| Compound | Symmetry | System | Functional | Remark | Result | measured |
|---|---|---|---|---|---|---|
| cinnabar HgTe | - | Se replacing Te, site fraction 1/12 | DFT (r2SCAN) | - | computed maximum gap around the Fermi energy 1.032 eV; computed HOMO-LUMO energy gap ΔEHL 1.032 eV | undoped HgTe (F-43m): band gap = 0.0 eV (300 K) |
| magnesium zinc oxide (MgZn4O5) | R3m, #160 | neutral Zn vacancy (site 4 of 4), supercell of 30 atoms | DFT (LDA) | doubtful: the moment doesn't fit the electron count, so bands are partly filled on this k-mesh | computed maximum gap around the Fermi energy 1.185 eV; computed HOMO-LUMO energy gap ΔEHL 0.000 eV | Zn0.8Mg0.2O (alloy, wurtzite, P63mc): optical gap = 3.75 eV (film, 300 K, nominal composition, Mg fraction 0.1725 by EDX, Tauc plot of absorption) |
| yttrium niobium oxide (YNbO4) | P2/c, #13 | N replacing O (4-fold site), site fraction 1/16 | HSE06@PBE | - | computed maximum gap around the Fermi energy 2.370 eV; computed HOMO-LUMO energy gap ΔEHL 2.253 eV; total spin magnetic moment of the cell 1 μB; maximum spin magnetic moment on a single atom 0.220 μB | undoped YNbO4 (C2/c): band gap = 4.1 eV (powder, absorption edge and luminescence excitation) |
| titanium oxide (TiO2) | Fd-3m, #227 | Ge replacing Ti, site fraction 1/8 | HSEsol | - | computed maximum gap around the Fermi energy 5.002 eV; computed HOMO-LUMO energy gap ΔEHL 5.002 eV | undoped TiO2 (anatase, I41/amd): band gap = 3.23 eV |
| Mg4GeSiO8 | P3m1, #156 | - | DFT-PBE | - | computed maximum gap around the Fermi energy 3.996 eV; computed HOMO-LUMO energy gap ΔEHL 3.996 eV | - |
| Zn4GeSiO8 | I-4 | - | hybrid DFT (HSE06) | - | computed maximum gap around the Fermi energy 4.224 eV; computed HOMO-LUMO energy gap ΔEHL 4.224 eV | - |
| magnesium tin oxide (MgSnO2) | Pm, #6 | - | vdW-DF | - | computed maximum gap around the Fermi energy 2.002 eV; computed HOMO-LUMO energy gap ΔEHL 2.002 eV | - |
| ScInAlGaO6 | R3 | - | hybrid DFT (HSE06) | - | computed maximum gap around the Fermi energy 4.770 eV; computed HOMO-LUMO energy gap ΔEHL 4.770 eV | - |
| Ca2NCl | P-3m1, #164 | - | DFT-PBE | - | computed maximum gap around the Fermi energy 2.203 eV; computed HOMO-LUMO energy gap ΔEHL 2.203 eV | - |
| skutterudite IrSb3 | - | - | hybrid DFT (HSE06) | - | computed maximum gap around the Fermi energy 0.743 eV; computed HOMO-LUMO energy gap ΔEHL 0.743 eV | - |
| GaBP2 | R3m, #160 | neutral antisite Ga on the B sublattice, supercell of 28 atoms | DFT-PBEsol | doubtful | computed maximum gap around the Fermi energy 0.526 eV; computed HOMO-LUMO energy gap ΔEHL 0.526 eV | - |
| mercury zinc sulfide (Hg2ZnS3) | P3m1, #156 | neutral Hg vacancy (site 1 of 2), supercell of 24 atoms | DFT-PBE | doubtful: the moment doesn't fit the electron count, so bands are partly filled on this k-mesh | computed maximum gap around the Fermi energy 0.426 eV; computed HOMO-LUMO energy gap ΔEHL 0.000 eV | - |